PW91 gives ScInSi2O7 [C2] a hole conductivity effective mass (directional harmonic mean) of 2.362 m₀ and an energy relative to the composition-weighted average of In$_{2}$Si$_{2}$O$_{7}$ and Sc$_{2}$Si$_{2}$O$_{7}$ in their C2/m forms of 1.525 meV atom⁻¹.
When SrHfO3 (Pnma) is measured, the band gap is 6.1 eV (film, spectroscopic ellipsometry). PBEsol gives tantalum substituting for hafnium in strontium hafnate [Pnma] (25% Ta doping) a computed widest DOS gap near the Fermi level E$_{F}$ of 3.425 eV and a computed energy gap between occupied and unoccupied states of 0.000 eV.
PBE gives a neutral missing phosphorus atom in Ga$_{3}$PSb$_{2}$ [P3m1] (relative to the pure elements, supercell of 24 atoms) (remark: doubtful: it includes the strain energy of another functional's geometry) an E$_{form}$ of 1.89 eV.
LDA predicts that CoCuAl [F-43m] has an electronic density of states near the Fermi level (within about 0.4 eV) of 1.083 states/eV per atom and a maximum atom-resolved spin moment of 0.000 Bohr magnetons.
PBE predicts that a (11-20)-oriented surface of NiCuAl$_{3}$ [P3m1] (slab thickness = 4.1 Å) (remark: doubtful: it includes the strain energy of another functional's geometry) has an E$_{surf}$ of 1.37 J m⁻².
SevenNet-0 (machine-learned potential) gives the (010) surface of Al4AsSb3 [Cm] (10.7 Å film) an E$_{surf}$ of 0.46 J m⁻².
optB86b-vdW gives a 2D form of 2H-tungsten telluride (2L) an E$_{vac}$ − E$_{CBM}$ of 3.79 eV.
MACE-MPA-0 (machine-learned potential) predicts that the (100) surface of Sc3RuC4 [Immm] (6.6 Å film) has an E$_{surf}$ of 1.63 J m⁻².
vdW-DF2 predicts that LiNiO$_{6}$I [P312] has a m$_{e}$* of 2.36 m₀.
PBE+D3(BJ) predicts that a neutral missing molybdenum atom (site 2 of 3) in WMo$_{3}$S$_{6}$Se$_{2}$ [P3m1] (relative to the pure elements, supercell of 36 atoms) has an E$_{form}$ of 5.75 eV.
PBEsol predicts that In$_{2}$AlAs$_{2}$Sb [P3m1] has a C$_{44}$ of 22.78 GPa, a Voigt-Reuss-Hill Poisson ratio ν$_{VRH}$ of 0.294, a Vickers hardness (empirical model) of 3.900 GPa, an isotropic aggregate V$_{P}$ of 4.160 km/s, a speed of sound (shear waves, polycrystal) of 2.247 km/s and a Debye temperature from elastic constants of 244.2 K.
PBE gives the (001) surface of CsI3 [Pnma] (15.1 Å film) (remark: doubtful: it includes the strain energy of another functional's geometry) an E$_{surf}$ of 0.06 J m⁻².
Measurements on SiO2 (amorphous) find an electron affinity of 0.9 eV (300 K, approximate). PBE+D3(BJ) predicts that a (0001)-oriented surface of α-quartz silicon dioxide [P3$_{2}$21] (slab thickness = 5.5 Å) has an E$_{vac}$ − E$_{CBM}$ of 4.65 eV.
PBEsol predicts that a 2D form of Zr$_{2}$Sn$_{2}$S$_{4}$TeSe$_{3}$ (remark: doubtful) has a workfunction of 5.59 eV.
Experiment gives Fe3Ga (Fm-3m) an ordered moment of 1.5 μB (for Fe, 298 K, site A). PBE predicts that D019 Fe3Ga [P63/mmc] has an electronic density of states near the Fermi level (within about 0.2 eV) of 0.697 states/eV per atom, a spin polarization around the Fermi energy of 5.32 % and a maximum atom-resolved spin moment of 2.166 Bohr magnetons.
PBE gives Zr$_{3}$V [Fm-3m] (remark: doubtful: the cell and its end members may not have kept one structure) a mixing energy relative to V and Zr in the Im-3m structure of 107.7 meV atom⁻¹.
AM05 gives neutral antisite gallium on the scandium sublattice (site 1 of 2) in Sc$_{2}$InGaO$_{6}$ [R3] (relative to the pure elements, supercell of 40 atoms) (remark: doubtful: it includes the strain energy of another functional's geometry) an E$_{form}$ of 4.21 eV.
SevenNet-0 (machine-learned potential) predicts that fluorine substituting for oxygen (next to 1 Nb and 2 Ta) in TaNbO$_{5}$ [Pmc2$_{1}$] (on 1 of 20 sublattice sites) has a ΔE$_{sub}$ of -0.41 eV.
LDA gives SrCa$_{3}$ [Pm-3m] a speed of sound (shear waves, polycrystal) of 1.897 km/s and a Debye temperature from elastic constants of 185.9 K.
PBEsol gives a (100)-oriented slab of Fe$_{2}$Co$_{4}$Ni (thickness t ≈ 10 Å (ordered-cell indices), Mn substitution at the outermost Co sites) a total magnetic moment per atom of 2.06 μ_B/atom.
r2SCAN+rVV10 gives InGaSe$_{2}$ [P6$_{3}$mc] a m$_{e}$* of 0.11 m₀.
HSE06@PBE predicts that a 2D form of MoSeTe [P6$_{3}$mc] (3L) (remark: doubtful: the step to a band edge, which was taken from another method's bands, may not hold here) has an E$_{vac}$ − E$_{CBM}$ of 3.11 eV.
PBEsol gives a (010)-oriented surface of WNbO$_{4}$ [Cmmm] (slab thickness = 3.5 Å) a workfunction of 5.10 eV.
HSE06 gives a (110)-oriented surface of thortveitite-type magnesium pyroarsenate (slab thickness = 5.2 Å) (remark: doubtful: the cells may differ in a second way, such as a distortion that only some of them made, so their differences needn't come from the stated change) a computed bandgap of 4.94 eV.
PBEsol predicts that KFe$_{2}$As$_{2}$ [I4/mmm] has a volume per atom of 18.9 Å³/atom.
vdW-DF-C09 predicts that neutral antisite arsenic on the aluminum sublattice in AlGa$_{3}$As$_{4}$ [Pm-3m] (relative to the pure elements, supercell of 32 atoms) (remark: doubtful: it includes the strain energy of another functional's geometry) has an E$_{form}$ of 0.88 eV.
When CdTe (F-43m) is measured, the band gap is 1.47 eV (direct). PBEsol gives cinnabar-type cadmium telluride (remark: doubtful: so small a gap may close between the k-points) a computed bandgap of 0.03 eV.
PBE predicts that InGaAsN [Pmm2] has an electronic density of states near the Fermi level (within about 0.4 eV) of 0.246 states/eV per atom and an energy relative to the composition-weighted average of InGaN$_{2}$ and InGaAs$_{2}$ in their P-4m2 forms of 236.8 meV atom⁻¹.
PBE predicts that a (010)-oriented surface of Y$_{2}$ScInN$_{4}$ [C2/m] (slab thickness = 8.4 Å) (remark: doubtful: it includes the strain energy of another functional's geometry) has an E$_{surf}$ of 2.19 J m⁻².
vdW-DF-cx gives a 2D form of 2H-WSSe (1 layer thick) (remark: doubtful) a VBM depth below vacuum of 5.34 eV.
PBEsol predicts that a (010)-oriented surface of copper germanium selenide [Cc] (slab thickness = 11.7 Å) has an E$_{surf}$ of 0.43 J m⁻².
r2SCAN+D3(BJ) predicts that Hf$_{3}$CN$_{2}$ [I4/mmm] has an electronic density of states near the Fermi level (within about 0.4 eV) of 0.211 states/eV per atom.